When rhombohedral PtSe (No. 160) (under biaxial strain of +2% in the (0001) plane) is calculated with PET-OMAD-S (machine-learned potential), the minimum optical phonon frequency ω$_{min}$ at the Γ point (imaginary modes negative) is 74.12 cm⁻¹. When α-SrSiO$_{3}$ (under biaxial strain of +1.2% in the (001) plane) is calculated with hybrid DFT (HSE06), the calculated E$_{g}$^dir is 6.443 eV. We ran PET-OMAD-S+D3(BJ) (machine-learned potential) on monoclinic Sr$_{3}$Ba$_{3}$SSe$_{3}$Te$_{2}$ (No. 8) and found that its isotropic aggregate V$_{S}$ is 2.182 km/s and its Debye temperature Θ$_{D}$ from the average sound velocity is 226.2 K. We ran hybrid DFT (HSE06) on Cd3HgSb4As4 (R3m) and found that its near-Fermi-level density of states (DOS, window half-width ≈ 0.4 eV) is 0.340 states/eV per atom. Experimentally, unstrained MgMoN2 (P63/mmc) has a volume of 9.68 Å³/atom (298 K, diffraction). When MgMoN2 (P63/mmc) (+0.8% biaxial strain in the (11-20) plane) is calculated with PET-OMat-S (machine-learned potential), the atomic volume is 10 A^3/atom. When rhombohedral F (No. 166) (at p = 1 GPa) is calculated with rVV10 (remark: doubtful: two programs disagree under rVV10), the calculated E$_{g}$^dir is 1.654 eV. When trigonal AlNi$_{2}$Si$_{2}$ (No. 164) is calculated with MACE-MPA-0 (machine-learned potential), the atomic volume is 13 A^3/atom. We ran MS2 on tetragonal AuTiZr (No. 107) (remark: doubtful: it includes the strain energy of another functional's geometry) and found that its formation energy is -0.4 eV/atom. When LiIrSe2 (R-3m) (-1.5% biaxial strain in the (11-20) plane) is calculated with DFT-PBEsol (remark: doubtful), the static relative permittivity is 32. When Ti4Al3 (P6/mmm) is calculated with DFT-PBEsol, the atomic volume is 16 A^3/atom. We ran hybrid DFT (HSE06) on tetragonal Cu$_{2}$CaGeSi (No. 107) and found that its near-Fermi-level density of states (DOS, window half-width ≈ 0.2 eV) is 0.262 states/eV per atom. We ran DFT (r2SCAN) on orthorhombic Sn$_{4}$Cu (No. 68) and found that its near-Fermi-level density of states (DOS, window half-width ≈ 0.4 eV) is 0.407 states/eV per atom and its highest Gamma-point phonon wavenumber of the calculated cell is 150.1 cm⁻¹. When monoclinic CrAs$_{2}$ (No. 12) (ε_[001] = +4.5%, uniaxial) is calculated with DFT (r2SCAN), the longest Cr bond length in the first coordination shell is 2.910 Å and the average Poisson strain is -0.824 %. When WNbZrSnS8 (P-1) is calculated with GFN1-xTB (tight binding), the minimum optical phonon frequency ω$_{min}$ at the Γ point (imaginary modes negative) is -41.27 cm⁻¹. When VInF3 (Pm-3m) (-3% biaxial strain in the (111) plane, other dimensions held) is calculated with PBEsol+DMFT, the calculated electronic band gap is 2.8 eV. We ran hybrid DFT (HSE06) on triclinic InNa$_{3}$I$_{2}$Cl$_{4}$ (No. 2) (+3% biaxial strain parallel to (001), zero out-of-plane strain) and found that its minimum optical phonon frequency ω$_{min}$ at the Γ point (imaginary modes negative) is -36.52 cm⁻¹.